PbC12N4H10Br2 (P-1): calculated and measured properties

Volume: expt.: 13.54 Å³/atom (100 K, diffraction) | calculated: r²SCAN+rVV10 13.18 Å³/atom